Calculated properties

B19 IrW (Pmma) (biaxial ε_∥ = -0.75%, (100) plane) was studied in DFT (r2SCAN), where its a-axis length equals 4.478 Å, its b-axis length equals 2.745 Å, its c equals 4.790 Å, its crystal density equals 21.21 g/cc, its average distance from each atom to its closest neighbor equals 2.723 Å and its min. Ir–1NN distance equals 2.723 Å. In the lab, IrW (Pmma) shows a = 4.452, b = 2.76, c = 4.811 Å (on the paper's own axes).
Within evGW@r2SCAN, triclinic ordered SeIBr0.25Cl0.75 (P1) is found to have a calculated E_g of 2.62 eV.
Within DFT (r2SCAN), Li3TaO4 (C2/m) (-3% biaxial strain in the (001) plane) is found to have a Tr(κ_L)/3 at 300 K of 10.34 W/mK and a mean κ_lat of the monoisotopic crystal at T = 300 K of 10.39 W/mK.
Within DFT-PBEsol, monoclinic SnGeSi4 (Cm) is found to have a softest optical mode frequency at q = 0 (negative if unstable) of 77.36 1/cm, a Tr(κ_L)/3 at 300 K of 28.68 W/mK and a mean κ_lat of the monoisotopic crystal at T = 300 K of 31.20 W/mK.
rhombohedral ordered BeCd0.5Zn0.5Se2 (R3m) was studied in DFT (r2SCAN), where its softest optical mode frequency at q = 0 (negative if unstable) equals 38.58 1/cm, its direction-averaged optical dielectric constant equals 6.064, its directionally averaged long-wavelength refractive index equals 2.463 and its birefringence Δn (n_e − n_o) equals 0.078.
Within B3PW91, rhombohedral Al4CdAs4Se (R3m) is found to have a calculated E_g of 2.73 eV.
Within PET-OMAD-S (machine-learned potential), tetragonal Au4Pt (I4/m) (biaxial ε_∥ = -0.75%, (100) plane) is found to have an average volume per atom of 16.4 Å³/atom.
monoclinic Cd3AsClI2 (Pm) was studied in HSE12s, where its S-wave velocity of the polycrystalline material equals 1.286 km s⁻¹ and its θ_D from the mean sound velocity equals 130.0 K.
hexagonal CuNiSrSi (P63mc) was studied in DFT (r2SCAN), where its room-temperature resistivity equals 11.8 uOhm cm.
TaNbAsP (Pc) (+1.5% biaxial strain in the (010) plane) was studied in Hartree-Fock, where its average volume per atom equals 17.6 Å³/atom.
In4NSbPAs (Cm) (-0.75% uniaxial strain along [010]) was studied in DFT-PBEsol, where its E_strain equals 0.053 meV per atom and its uniaxial stress (+ tensile, − compressive) equals -0.237 GPa.
Within MACE-MPA-0+D3(BJ) (machine-learned potential), rhombohedral PtKRbH2 (R3m) is found to have a bulk modulus B_0 of 20 GPa.